* Ti4C3N (Pm-3m): MACE-MPA-0 (machine-learned potential) lowest q = 0 optical phonon frequency ν<sub>opt</sub> (minus sign if imaginary) 231.5 cm^-1
* rhombohedral GaScO<sub>3</sub> (R3m, #160): MACE-MPA-0 (machine-learned potential) E<sub>form</sub> -2.61 eV per atom
* trigonal Ga<sub>2</sub>AlN<sub>3</sub> (P3m1, #156), +1.5% axial strain in the [11-20] direction: PW91 directional harmonic mean hole mass ⟨1/m<sub>h</sub>*⟩⁻¹ 0.467 m0, strain-induced change in total energy 2.176 meV/atom, stress along the uniaxial loading direction (positive for tension) 3.936 GPa
* SnSe, sheet, +3% biaxial strain in its plane: PBEsol conduction band minimum below the vacuum level 3.64 eV
* tetragonal Nb<sub>2</sub>CN (P4/mmm, #123), +0.5% (001) biaxial strain: r²SCAN calculated energy gap 0.00 eV
* anhydrite (anhydrous calcium sulfate) (Cmcm, #63), -0.5% (100) biaxial strain: HSE06@PBE calculated min. direct gap 8.678 eV
* monoclinic MgZnSe<sub>2</sub> (Cm, #8), +1.2% axial strain in the [001] direction: GLLB-SC average electron effective mass 0.19 m0
* orthorhombic VRuB (Pmma, #51): PBE cell length a 10.60 Å, unit-cell edge length b 2.954 Å, unit-cell edge length c 6.218 Å
* monoclinic IrCoSi<sub>2</sub> (P2<sub>1</sub>, #4), +2.4% axial strain in the [001] direction: PET-OMAD-S (machine-learned potential) average volume per atom 12.0 Å³/atom
* cubic nickel monoxide (NiO) (Fm-3m, #225): rVV10 (remark: not the ground state) E<sub>form</sub> -0.70 eV per atom [experiment: formation enthalpy -239.7 kJ/mol, or -1.242 eV/atom (298 K, Kubaschewski thermochemical tables)]
* In2Al3As5 (R3m), +2% biaxial strain in the (0001) plane: PET-OMAD-S+D3(BJ) (machine-learned potential) strain-induced change in total energy 7.869 meV/atom, mean in-plane stress (negative in compression) 2.538 GPa
* HfO6Pb2Ru (Fm-3m, No. 225), +2.25% [110] uniaxial strain: r²SCAN net spin moment 0.20 Bohr magnetons per atom
* AgCuSe (Cmcm): PBEsol+U bulk modulus K 44 GPa
* trigonal TiPbS<sub>2</sub>Se<sub>2</sub> (P3m1, #156): r2SCAN+rVV10 (remark: doubtful: it includes the strain energy of another functional's geometry) E<sub>form</sub> -0.72 eV per atom
* rhombohedral Mg<sub>6</sub>S<sub>4</sub>TeSe (R3, #146): MACE-MPA-0 (machine-learned potential) lowest q = 0 optical phonon frequency ν<sub>opt</sub> (minus sign if imaginary) 53.53 cm^-1
* Rb2TaNbO6 (P4/mmm): LDA (remark: without LO-TO splitting) highest phonon wavenumber at q = 0 (without LO–TO splitting) 792 cm^-1
* rhombohedral CdZnSeTe (R3m, #160), +0.8% (0001) biaxial strain: PET-MAD-S 1.6 (machine-learned potential) (remark: without LO-TO splitting) highest phonon wavenumber at q = 0 (without LO–TO splitting) 201 cm^-1
* SnGeSeTe (Pm): LDA average volume per atom 25.4 Å³/atom
* trigonal V<sub>6</sub>PN<sub>2</sub> (P-31c, #163): MS2 (remark: doubtful: it includes the strain energy of another functional's geometry) energy relative to the P312 ordering 6.970 meV/atom
* hexagonal Ca<sub>2</sub>SSe (P-6m2, #187): PBE+SOC calculated min. direct gap 2.803 eV
* orthorhombic lead zirconate titanate 50/50 (Pb<sub>2</sub>ZrTiO<sub>6</sub>) (Pmm2, #25), -0.8% (001) biaxial strain: SevenNet-l3i5+D3(BJ) (machine-learned potential) average volume per atom 13.9 Å³/atom
* orthorhombic In<sub>3</sub>GaSb<sub>2</sub>P<sub>2</sub> (Cmm2, #35), 1 GPa: PET-OMAD-S (machine-learned potential) (remark: without LO-TO splitting) highest phonon wavenumber at q = 0 (without LO–TO splitting) 302 cm^-1
* monoclinic MgZn<sub>3</sub>O<sub>4</sub> (Pm, #6), [001], [100] shear strain component = +1.5%: PBEsol average nearest-neighbour interatomic distance 1.971 Å, distance from oxygen to the closest atom in its first coordination shell 1.960 Å, largest O–ligand distance in the first coordination shell 1.991 Å
* trigonal NbMoN<sub>2</sub> (P-3m1, #164): PET-OMat-S (machine-learned potential) modulus of rigidity (Hill average) 192.5 GPa, modulus of elasticity (Hill average) 481.0 GPa, elastic constant C<sub>11</sub> 492.2 GPa, elastic constant C<sub>12</sub> 201.6 GPa, elastic constant C<sub>13</sub> 203.6 GPa, elastic constant C<sub>33</sub> 713.6 GPa
* trigonal AlCu<sub>2</sub>InO<sub>4</sub> (P-3m1, #164): PBEsol average electron effective mass 0.54 m0
* BaBiS2F (P4/nmm): PBE+D3(BJ) theoretical density 5.840 g/cm³, average nearest-neighbour interatomic distance 2.631 Å, cell length a 4.134 Å, unit-cell edge length c 14.29 Å, average nearest-neighbor distance at the 4-coordinate Ba site 2.623 Å
* δ-tantalum(III) nitride: PBEsol average volume per atom 10.5 Å³/atom [experiment: TaN (P6/mmm): volume 11.28 Å³/atom (diffraction)]
* cubic perovskite SrNbO3 (Pm-3m), +1.5% biaxial strain in the (110) plane, other dimensions held: PET-OMat-S (machine-learned potential) strain-induced change in total energy 6.916 meV/atom, mean in-plane stress (negative in compression) 5.234 GPa
* orthorhombic Ge<sub>3</sub>Si<sub>2</sub>C (Imm2, #44), +3% axial strain in the [001] direction: GFN1-xTB (tight binding) average volume per atom 19.3 Å³/atom
* orthorhombic MnFeCo<sub>3</sub>Ni<sub>3</sub> (Pmmm, #47): PBE net spin moment 1.17 Bohr magnetons per atom
* Li2Zn3Te4 (P-43m): PBE0@PBE calculated energy gap 2.99 eV
* orthorhombic Mg<sub>3</sub>SeTe<sub>2</sub> (Imm2, #44): PBEsol (remark: without LO-TO splitting) highest phonon wavenumber at q = 0 (without LO–TO splitting) 281 cm^-1